Computed values

r2SCAN run on pyrite-type ruthenium(IV) oxide, H replacing O, 1-in-16 replacement finished: substitution energy = 3.01 eV
SevenNet-l3i5+D3(BJ) (machine-learned potential) run on β-silver aluminum oxide, (010) face, 6.9 Å slab finished: surface energy = 1.61 J/m²
r2SCAN run on trigonal Pt₄Al₂P₃I₃ (P3m1, no. 156) finished: density of states within about 0.4 eV of the Fermi level = 0.339 states/eV per atom
AM05 run on orthorhombic Ta₂WSi₆ (C222, no. 21), (001) face, 13.1 Å slab finished: work function = 3.87 eV
PET-OMat-S (machine-learned potential) run on InAl2N2As (I-4m2), Zn substituting for In, 1 in 5 finished: substitution energy = -0.68 eV
HSE06 run on CrSi2 (P6422) finished: calculated smallest direct gap = 1.631 eV; vs experiment: smallest direct gap = 0.67 eV (optical absorption)
PBEsol run on antiperovskite Na₃OCl, P replacing O, x_P = 25% finished: lattice constant a = 4.706 Å, mean distance from the doped site to its 6 nearest neighbours = 2.573 Å, change in volume per atom = 15.70 %
PBEsol run on trigonal MgZnO₂ (P3m1, no. 156), (112̄0) face, 9.8 Å slab finished: surface energy = 1.25 J/m²
MACE-MPA-0 (machine-learned potential) run on trigonal Pt₂SSe₃ (P3m1, no. 156), Br replacing Se (site 1 of 3), 1-in-12 replacement (remark: doubtful: it includes the strain energy of another functional's geometry) finished: substitution energy = 0.28 eV
PBE+D3(BJ) run on trigonal NbNBr (P3m1, no. 156), 2D sheet, 2-layer stack finished: cleavage energy = 0.53 J/m²
PBE run on monoclinic GaAlO₃, (100) face, 5.9 Å slab finished: calculated band gap = 2.97 eV; vs experiment: GaAlO3 (alloy, R-3c): band gap = 6.45 eV (film, XPS energy-loss onset)
PBEsol run on monoclinic Ni₂GeSi (P2₁/m, no. 11) finished: lattice constant a = 5.189 Å, lattice constant b = 3.408 Å, lattice constant c = 5.638 Å
PBE+D3(BJ) run on monoclinic Hf₂ZrS₄Se₂ (C2/m, no. 12) finished: hole mass (harmonic mean over directions) = 0.532 m_e
r2SCAN run on hexagonal LiMg₇ (P6̄m2, no. 187), Cd replacing Mg (site 3 of 3), biaxial ε∥ = +0.5% on (0001), doping level 1/21 finished: density of states within about 0.4 eV of the Fermi level = 0.339 states/eV per atom
PBE run on hexagonal VMoN₂ (P6̄m2, no. 187), (112̄0) face, 8.5 Å slab finished: surface energy = 2.45 J/m²
PBE run on NbWCN (P3m1), (11-20) surface, 8.8 Å film finished: work function = 4.34 eV
PBE run on MnBr2, Li substituting for Mn in a sheet, 14.3% Li finished: work function = 6.10 eV
HSE06@PBE run on alpha-germanium monoselenide (Pnma, no. 62), 2D sheet, 4-layer stack finished: calculated band gap = 1.32 eV; vs experiment: GeSe (Pnma): band gap = 1.26 eV (nanostructure, 4 layers, diffuse reflectance)
LDA run on orthorhombic PdNi₃ (Pmmn, no. 59), (100) face, 6.2 Å slab finished: density of states within about 0.2 eV of the Fermi level = 2.015 states/eV per atom, spin polarisation near the Fermi level = -81.73 %, largest spin moment on one atom = 0.763 μB
PBE run on trigonal Hf₂Te₃Se (P3m1, no. 156) (remark: doubtful: it includes the strain energy of another functional's geometry) finished: energy of mixing from HfSe2 and HfTe2 in the P-3m1 structure = 2.846 meV/atom
PET-OMAD-S (machine-learned potential) run on orthorhombic NbWMoSi₆ (Fmm2, no. 42), (100) face, 4.6 Å slab finished: surface energy = 2.12 J/m²
PBEsol run on orthorhombic PtNiSi₂ (Pmc2₁, no. 26), (010) face, 11.6 Å slab finished: surface energy = 2.32 J/m²
PW91 run on O3-potassium chromium disulfide finished: magnetic moment = 0.75 μB per atom
PBE run on InGaZnO4 (R3m), (11-20) surface, 5.0 Å film finished: surface energy = 1.06 J/m²
r2SCAN run on HfTaCN (R3m) finished: lattice constant a = 3.178 Å, lattice constant c = 15.66 Å
PBEsol run on 4H-silicon carbide, B replacing Si (site 1 of 2), 1-in-16 replacement finished: lattice constant a = 3.059 Å, lattice constant c = 10.01 Å, mean distance from the doped site to its 4 nearest neighbours = 1.756 Å, change in volume per atom = -2.042 %
PBEsol run on monoclinic CsAg₂Cl₂I (P2₁/m, no. 11) finished: mean distance from I to its 4 nearest neighbours = 2.868 Å
PBEsol+D3(BJ) run on monoclinic In₂GaAl₃P₃As₃ (Cm, no. 8) (remark: doubtful: it includes the strain energy of another functional's geometry) finished: energy of mixing from GaAlPAs and InAlPAs in the R3m structure = -2.602 meV/atom
PBEsol run on tetragonal BaNiS₂ (P4/nmm, no. 129), (100) face, 8.7 Å slab finished: mean distance to the nearest neighbour = 2.427 Å, distance between the film's outermost nuclei = 6.668 Å, shortest distance between two atoms = 2.183 Å
vdW-DF-cx run on hexagonal molybdenum mononitride (MoN) (P6₃/mmc, no. 194) (remark: doubtful: it includes the strain energy of another functional's geometry) finished: formation energy = -0.84 eV per atom; vs experiment: MoN (phase not stated): formation enthalpy = -17 kcal/mol
r2SCAN run on tetragonal Ti₂HfCN₂ (I4/mmm, no. 139), (110) face, 4.4 Å slab finished: work function = 2.63 eV
r2SCAN+D3(BJ) run on monoclinic Sn₂S₃Se (C2/m, no. 12), 2D sheet, 2-layer stack finished: cleavage energy = 0.29 J/m²